MgHgBeS3 (space group P3m1) by LDA => volume 20.0 Å³ per atom
SrAg2Sn2 (space group P4/nmm) by HSE06 => volume 25.8 Å³ per atom [lab value: SrAg2Sn2 (I4/mmm): volume 25.58 Å³/atom (diffraction)]
Ta4Au (space group Fmmm) by PBEsol => volume 17.5 Å³ per atom
Pt3TiTeSe7 (space group Cm), (001) biaxial strain, ε = +1.6% by r2SCAN+D3(BJ) => volume 23.1 Å³ per atom